TaNb4 (space group Fmmm) by PBE -> density of states within about 0.2 eV of the Fermi level 1.486 states/eV per atom
InSn (space group C2/m, #12) by WC -> density of states within about 0.2 eV of the Fermi level 0.471 states/eV per atom, mean Fermi velocity 13.07 10⁵ m/s
AlLa₂O₆Ru (space group I4/m, #87), -0.5% (001) biaxial strain by PBEsol -> density of states within about 0.2 eV of the Fermi level 0.432 states/eV per atom, spin polarisation near the Fermi level -84.56 %, largest spin moment on one atom 0.541 μB, energy relative to the unstrained cell 0.613 meV/atom, mean in-plane stress, positive in tension -1.732 GPa
Ge₂PbSi (space group P3m1, #156), in the unit cell of SnSiGe₂ by PBE -> density of states within about 0.2 eV of the Fermi level 0.179 states/eV per atom
Co₂Ir (space group P3̄m1, #164), ε_[0001] = -1.2%, uniaxial by PBE (remark: not the ground state) -> density of states within about 0.2 eV of the Fermi level 1.296 states/eV per atom, mean Fermi velocity 3.254 10⁵ m/s, spin polarisation near the Fermi level -16.14 %, largest spin moment on one atom 1.642 μB
Cu₂NiSn (space group P6̄m2, #187) by rSCAN -> density of states within about 0.2 eV of the Fermi level 0.576 states/eV per atom, mean Fermi velocity 5.961 10⁵ m/s
MoTaTe₄ (space group P6̄m2, #187), +2% (0001) biaxial strain by r²SCAN -> density of states within about 0.2 eV of the Fermi level 0.493 states/eV per atom
CuS (space group P42/mmc), -3% uniaxial strain along [110] by PW91 -> density of states within about 0.2 eV of the Fermi level 0.390 states/eV per atom, mean Fermi velocity 6.223 10⁵ m/s
AsBaNi₂P (space group P4mm, #99) by PBE -> density of states within about 0.2 eV of the Fermi level 0.788 states/eV per atom, spin polarisation near the Fermi level -44.55 %, largest spin moment on one atom 0.218 μB
WC (space group R3m), -2.4% biaxial strain in the (0001) plane by rev-vdW-DF2 -> density of states within about 0.2 eV of the Fermi level 0.377 states/eV per atom, mean Fermi velocity 4.561 10⁵ m/s, energy relative to the unstrained cell 27.60 meV/atom, mean in-plane stress, positive in tension -18.45 GPa
PbSn (space group F222, #22), -0.5% (100) biaxial strain by LDA -> density of states within about 0.2 eV of the Fermi level 0.526 states/eV per atom
MnNb₂Si₆ (space group C222, #21), +1% (001) biaxial strain by PBE -> density of states within about 0.2 eV of the Fermi level 0.259 states/eV per atom, spin polarisation near the Fermi level -47.44 %, largest spin moment on one atom 1.012 μB, energy relative to the unstrained cell 2.771 meV/atom, mean in-plane stress, positive in tension 3.377 GPa
AsGa₄N₂P (space group Imm2, #44) by r2SCAN+D3(BJ) (remark: doubtful) -> density of states within about 0.2 eV of the Fermi level 0.074 states/eV per atom
fcc Cu by LDA -> density of states within about 0.2 eV of the Fermi level 0.288 states/eV per atom, mean Fermi velocity 11.11 10⁵ m/s
GeSe (space group P63/mmc) by LDA -> density of states within about 0.2 eV of the Fermi level 0.182 states/eV per atom, mean Fermi velocity 6.952 10⁵ m/s, energy relative to the R3m structure 84.76 meV/atom
BaMg₂Pb₂ (space group P4/nmm, #129), -0.75% (001) biaxial strain by TPSS -> density of states within about 0.2 eV of the Fermi level 0.217 states/eV per atom
SrNb3C6 (space group R3m) by r²SCAN -> density of states within about 0.2 eV of the Fermi level 0.375 states/eV per atom
ordered Ta₀.₅Nb₀.₅N (space group Imm2, #44) by AM05 (remark: doubtful) -> density of states within about 0.2 eV of the Fermi level 0.071 states/eV per atom
Ga3NPAs (space group P3m1) by RPBE -> density of states within about 0.2 eV of the Fermi level 0.092 states/eV per atom
NbOTe (space group Pmn21), at 5 GPa by PBEsol -> density of states within about 0.2 eV of the Fermi level 0.596 states/eV per atom
wüstite (FeO) by LDA -> density of states within about 0.2 eV of the Fermi level 0.826 states/eV per atom, mean Fermi velocity 2.818 10⁵ m/s, spin polarisation near the Fermi level -60.29 %, largest spin moment on one atom 3.516 μB [experiment: ordered moment 4.03 μB (for Fe, for the composition Fe₀.₉₉O, at 8 K, by neutron diffraction, on a powder)]
Hf2CSi (space group Pmmn), at 3 GPa by AM05 -> density of states within about 0.2 eV of the Fermi level 0.262 states/eV per atom
Ag₂Te (space group F4̄3m, #216), under an applied pressure of 1 GPa by PBE (remark: doubtful: the average over energy may be far from the value at the Fermi level itself, and can even change the other way) -> density of states within about 0.2 eV of the Fermi level 0.113 states/eV per atom
KS₂Sn (space group R3̄m, #166), ε_[0001] = +2%, uniaxial by PBE -> density of states within about 0.2 eV of the Fermi level 0.734 states/eV per atom, mean Fermi velocity 2.488 10⁵ m/s, energy relative to the unstrained cell 1.615 meV/atom, uniaxial stress, positive in tension 1.005 GPa